Calculated properties

| Crystal | Space group | Case | Functional | Remark | Result | experiment |
|---|---|---|---|---|---|---|
| Sc2GaSn3 | - | (001) film, about 8 Å thick (on the ordered crystal's own axes), with Al for the outermost Sn | MVS | - | computed energy band gap 0.00 eV | - |
| β-quartz GeO2 | - | - | revTPSS | - | cell volume per atom 16.3 Å3/atom | GeO2 (P42/mnm): volume 9.26 Å³/atom (diffraction) |
| Ag4Zn8Ga | Pmm2 | - | r2SCAN | - | DOS within ~0.4 eV of E_F 0.259 states/eV per atom | - |
| monoclinic NiC4N2H8O4 | C2/m, No. 12 | freestanding sheet, 2 layers | PBEsol | - | net spin moment 0.11 μB per atom | - |
| Sr2RuCuO6 | I4/m | (100) surface, 7.9 Å film | PBEsol | - | net spin moment 0.15 μB per atom | - |
| tetragonal ordered Hf2In0.5Ga0.5 | P4/mcc, No. 124 | neutral Hf-on-Ga antisite, 24-atom cell | r²SCAN+rVV10 | - | DOS within ~0.4 eV of E_F 0.740 states/eV per atom | - |
| trigonal GeBi4Te7 | P-3m1, No. 164 | Cl atom occupying a Te lattice site (site 2 of 4), 1 in 21 | r2SCAN | doubtful: it includes the strain energy of another functional's geometry | substitutional energy -0.29 eV | - |
| hexagonal NiWP2(10-10) surface | P63/mmc, No. 194 | 11.5 Å film | HSEsol | - | computed energy band gap 0.00 eV | - |
| SbSeO | - | Pb atom occupying a Sb lattice site in a sheet, 1 in 10 | PBEsol | - | substitutional energy 0.02 eV | - |
| rhombohedral ordered Ta0.5Nb0.5C(11-20) surface | R3m, No. 160 | 4.6 Å film | HSE06 | - | computed energy band gap 0.00 eV | - |
| tetragonal Pd4P(0 0 1) surface | I41/a, No. 88 | 5.6 Å film | r2SCAN | - | mean distance to the closest neighbouring atom 2.234 angstrom; film thickness measured between the outermost atomic centers 4.304 angstrom; minimum atomic pair distance r_min 2.211 angstrom | - |
| orthorhombic Y7Pt2Se2(0 1 0) surface | Imm2, No. 44 | 22.6 Å film | r²SCAN+SOC | doubtful: it includes the strain energy of another functional's geometry | surface energy per unit area 1.50 J m-2 | - |
| tetragonal MgCd4S3Te2(1 0 0) surface | I-4m2, No. 119 | 4.3 Å film | PBEsol | - | electron affinity χ 3.89 eV | - |
| Ta4RhCo | P4/mcc | Fe substituting for Co, 1 in 4 | MS-PBEl | - | DOS within ~0.4 eV of E_F 0.868 states/eV per atom | - |
| tetragonal ScTi2Co3(1 1 0) surface | P4/mmm, No. 123 | 8.4 Å film | SevenNet-0 (machine-learned potential) | - | surface energy per unit area 1.38 J m-2 | - |
| hexagonal BaRh2In(10-10) surface | P63/mmc, No. 194 | 8.0 Å film | HSE06 | doubtful: it includes the strain energy of another functional's geometry | surface energy per unit area 1.14 J m-2 | - |